When Fe2O3 (C2/m) is calculated with r2SCAN+U, the mean atomic volume is 11.0 Å³ per atom. As measured, Fe2O3 (R-3c) has a volume of 10.06 Å³/atom (diffraction).